{"compound": "MoWSb2Cl2", "space_group": "No. 187", "method": "rev-vdW-DF2", "cell length a [Å]": 3.173, "cell length c [Å]": 14.54, "density ρ [g cm⁻³]": 7.784, "average distance from each atom to its closest neighbor [Å]": 2.683}
{"compound": "MoNb", "space_group": "No. 74", "method": "PET-MAD-S 1.6 (machine-learned potential)", "bulk elastic modulus [GPa]": 151}
{"compound": "B1 cadmium telluride", "method": "PET-OMat-S (machine-learned potential)", "volume [A^3/atom]": 29, "experimental value": "CdTe (F-43m): volume 34.01 Å³/atom (diffraction)"}
{"compound": "RhSn", "space_group": "P213", "system": "-0.5% uniaxial strain along [110]", "method": "DFT-PBEsol", "elastic strain energy [meV per atom]": 0.186, "uniaxial stress (+ tensile, − compressive) [GPa]": -0.675}
{"compound": "AlSc3N4", "space_group": "No. 65", "system": "+2% axial strain in the [001] direction", "method": "DFT-PBE", "volume [A^3/atom]": 11}
{"compound": "SiO2", "space_group": "Cc", "method": "DFT-PBE", "minimum distance from Si to any other atom [Å]": 1.617}
{"compound": "FeBa2Si2O7", "space_group": "No. 113", "method": "PBE+U", "formation energy per atom [eV atom⁻¹]": -3.1}
{"compound": "VTa3C4", "space_group": "No. 12", "system": "cell parameters taken from Ta3NbC4", "method": "LAK", "electronic DOS in a window of about ±0.2 eV centered on the Fermi energy [states/eV per atom]": 0.301, "electron spin polarization in an energy window around E_F [%]": 5.53, "maximum site-projected spin moment [μB]": 1.239}
{"compound": "Co7Ta4Ge6", "space_group": "No. 229", "method": "MACE-MPA-0 (machine-learned potential)", "formation energy per atom [eV atom⁻¹]": -0.3}
{"compound": "GaCuAsCl", "system": "2D form", "method": "DFT (LDA)", "remark": "doubtful", "electron work function [eV]": 4.5}
{"compound": "AlIn4P5", "space_group": "No. 160", "system": "under biaxial strain of +2.4% in the (10-10) plane", "method": "DFT-PBE", "cell length c [Å]": 52.06, "density ρ [g cm⁻³]": 4.087, "average distance from each atom to its closest neighbor [Å]": 2.528, "smallest first-neighbour distance of phosphorus [Å]": 2.409, "largest P–ligand distance in the first coordination shell [Å]": 2.635, "out-of-plane strain normal to (10-10) [%]": -1.592}
{"compound": "TiZrSe4", "system": "2D form", "method": "MS2", "remark": "doubtful", "electronic DOS in a window of about ±0.2 eV centered on the Fermi energy [states/eV per atom]": 0.108}
{"compound": "InGaAlAs3", "space_group": "Fdd2", "method": "DFT-PBEsol", "directionally averaged hole effective mass (harmonic mean) [mₑ]": 0.095, "energy relative to the ordered Cm structure [meV per atom]": 3.121}
{"compound": "VNbTi2O8", "space_group": "No. 71", "system": "under biaxial strain of -2.4% in the (010) plane", "method": "DFT-PBE", "electronic DOS in a window of about ±0.4 eV centered on the Fermi energy [states/eV per atom]": 0.335, "electron spin polarization in an energy window around E_F [%]": 74.46, "maximum site-projected spin moment [μB]": 1.621}
{"compound": "NbOS", "space_group": "No. 31", "method": "DFT-PBEsol", "formation energy per atom [eV atom⁻¹]": -1.7}
{"compound": "Fe3Ga", "space_group": "I4/mmm", "method": "DFT (LDA)", "remark": "not the ground state", "formation energy per atom [eV atom⁻¹]": -0.1}
{"compound": "L10 MnPd", "space_group": "P4/mmm", "method": "RPBE", "remark": "not the ground state", "theoretical bandgap energy [eV]": 0.0}
{"compound": "B4SbAs2P", "space_group": "P-42m", "method": "PBE+D3(BJ)", "remark": "doubtful", "electron effective mass [mₑ]": 0.30}
{"compound": "europium telluride", "space_group": "No. 225", "method": "WC", "net magnetic moment μ [μ_B/atom]": 3.5}
{"compound": "NaLiBi2O6", "space_group": "R3", "method": "DFT-PBEsol", "volume [A^3/atom]": 13}
{"compound": "HgPbCs2Br6", "space_group": "No. 123", "method": "SevenNet-0 (machine-learned potential)", "formation energy per atom [eV atom⁻¹]": -1.3}
{"compound": "zinc sulfide", "space_group": "No. 194", "method": "DFT-PBE", "lowest optical phonon frequency at Γ (imaginary shown as negative) [cm^-1]": 17.08}
{"compound": "Ni3Co3FeMn", "space_group": "No. 166", "system": "under biaxial strain of +1.6% in the (0001) plane", "method": "SevenNet-0 (machine-learned potential)", "elastic strain energy [meV per atom]": 4.768, "mean in-plane stress σ_∥ (positive = tensile) [GPa]": 4.189}
{"compound": "lanthanum hexaboride", "space_group": "No. 221", "method": "DFT (LDA)", "volume [A^3/atom]": 10, "experimental value": "volume 10.26 Å³/atom (diffraction)"}
{"compound": "AlGaIn2O6", "space_group": "No. 187", "system": "under biaxial strain of -1.5% in the (0001) plane", "method": "MACE-MPA-0 (machine-learned potential)", "elastic strain energy [meV per atom]": 5.032, "mean in-plane stress σ_∥ (positive = tensile) [GPa]": -4.762}
{"compound": "SnGe2O6", "space_group": "No. 5", "system": "(010) plane strained biaxially by +2%, remaining dimensions unchanged", "method": "DFT (LDA)", "remark": "doubtful: it relaxed to a cell whose proportions differ from the given one's by over 8%", "electron effective mass [mₑ]": 0.36}
{"compound": "rutile titanium dioxide", "system": "under biaxial strain of +0.5% in the (001) plane", "method": "revPBE", "remark": "without LO-TO splitting", "top zone-centre optical mode [cm^-1]": 747, "experimental value": "unstrained TiO2 (P42/mnm): highest zone-centre phonon 828 cm⁻¹ (300 K, polarised Raman)"}
{"compound": "Rh5FeGd2C2", "space_group": "No. 127", "method": "PBE+U", "net magnetic moment μ [μ_B/atom]": 1.0}
{"compound": "zinc tin nitride", "space_group": "No. 29", "method": "PET-OMAD-S (machine-learned potential)", "formation energy per atom [eV atom⁻¹]": 0.0}
{"compound": "Pb2HfTiO6", "space_group": "P4/mmm", "system": "started as Pmmm", "method": "MACE-MPA-0 (machine-learned potential)", "volume [A^3/atom]": 14}
{"compound": "Ti3ZrO8", "space_group": "No. 3", "system": "-1.6% axial strain in the [001] direction", "method": "rigid-ion Morse (force field)", "elastic strain energy [meV per atom]": 2.794, "uniaxial stress (+ tensile, − compressive) [GPa]": -5.083}
{"compound": "orthorhombic silver(II) fluoride", "system": "-3% axial strain in the [100] direction", "method": "rVV10", "theoretical bandgap energy [eV]": 0.0, "experimental value": "unstrained AgF2 (alpha-AgF2, Pbca): band gap 2.2 eV (ceramic, spectroscopic ellipsometry)"}